Calculated properties

According to DFT (PBEsol), Ti4SnC2Se (P-6m2, #187) has an atomic volume of 14 A^3/atom.
At the r2SCAN meta-GGA level, bcc Na shows an atomic volume of 38 A^3/atom. When Na (Im-3m) is measured, the volume is 37.98 Å³/atom (78 K, diffraction).
At the DFT (PBEsol) level, YPtAs (P-6m2, #187) shows an atomic volume of 20 A^3/atom.
According to r2SCAN meta-GGA, SnGe3O8 (Immm, #71) has an atomic volume of 10 A^3/atom.
At the OFR2 level, BaAuSn (P-6m2, #187) shows an atomic volume of 30 A^3/atom.
At the r2SCAN meta-GGA level, Au3Ag2 (Immm) shows an atomic volume of 17 A^3/atom.
According to SCAN+rVV10, 2H-ScCuO2 (P63/mmc, #194) has an atomic volume of 13 A^3/atom. In experiments on it, the volume is 12.77 Å³/atom (100 K, diffraction).
At the AM05 level, Sr2Cu2MgO2S2 (I4/mmm, #139) shows an atomic volume of 15 A^3/atom.
According to DFT (PBEsol), K2Rb2SSe (P4mm, #99) has an atomic volume of 35 A^3/atom.
At the HISS level, MnWB4 (Immm, #71) (remark: doubtful) shows an atomic volume of 9 A^3/atom.
According to rev-vdW-DF2, InS (R3m, #160) (under biaxial strain of -3.6% in the (0001) plane) has an atomic volume of 25 A^3/atom. Measurements on unstrained InS (Pnnm) find a volume of 23.29 Å³/atom (diffraction).
At the r2SCAN meta-GGA level, 3R delafossite YCuO2 shows an atomic volume of 15 A^3/atom.
At the rVV10 level, TiSn3S5Se3 (P3m1, #156) shows an atomic volume of 24 A^3/atom.
At the HSE06 hybrid DFT level, Pt2Cd (P-3m1, #164) shows an atomic volume of 16 A^3/atom.
At the DFT-LDA level, HfRh2Zn (P4/mmm, #123) shows an atomic volume of 14 A^3/atom.
At the r2SCAN meta-GGA level, In2GaAs2Sb (P1, #1) shows an atomic volume of 29 A^3/atom.
At the r2SCAN meta-GGA level, SrCaAu2Sb2 (Cm) shows an atomic volume of 28 A^3/atom.
At the r²SCAN+rVV10 level, RbPbIrH6 (F-43m, #216) shows an atomic volume of 13 A^3/atom.
According to r²SCAN+SOC, TaMoCN (R3m, #160) has an atomic volume of 11 A^3/atom.
At the r2SCAN meta-GGA level, SrMgSb (I4/mmm) (at 8 GPa) shows an atomic volume of 26 A^3/atom.
At the HSE12s level, CuAg (I41/amd, #141) shows an atomic volume of 15 A^3/atom.
At the DFT (PBEsol) level, Au2CdSiSe2Te2 (Fmm2, #42) shows an atomic volume of 27 A^3/atom.
At the r2SCAN meta-GGA level, PdSb2 (Pnnm, #58) shows an atomic volume of 24 A^3/atom. When PdSb2 (Pa-3) is measured, the volume is 22.45 Å³/atom (diffraction).
At the HSE06+D3 level, SP2O6F2 (P-3, #147) shows an atomic volume of 12 A^3/atom.
According to PET-MAD-S 1.6 (machine-learned potential), ScVB4 (P6/mmm, #191) has an atomic volume of 9 A^3/atom.
According to GFN1-xTB (tight binding), wurtzite InN (P63mc) (+3% uniaxial strain along [1-100]) has an atomic volume of 18 A^3/atom. In the lab, unstrained InN (P63mc) shows a volume of 15.39 Å³/atom (diffraction).
At the DFT (PBEsol) level, SrZnO2 (R-3m, #166) (under biaxial strain of -1% in the (10-10) plane) shows an atomic volume of 18 A^3/atom. Measurements on unstrained SrZnO2 (Pnma) find a volume of 13.90 Å³/atom (diffraction).
According to DFT-LDA, Sr3Ag2Mg2P4 (P-3m1) has an atomic volume of 22 A^3/atom.
At the WC level, KAlSe2 (C2, #5) shows an atomic volume of 34 A^3/atom.
At the HSE06 hybrid DFT level, Ta8Ge3C (P422, #89) shows an atomic volume of 16 A^3/atom.
According to optB88-vdW, Sn2SiS2Se4 (P3m1, #156) (at a pressure of 2 GPa) has an atomic volume of 23 A^3/atom.
According to SevenNet-l3i5 (machine-learned potential), Mg2IrAl3 (R-3m) has an atomic volume of 17 A^3/atom.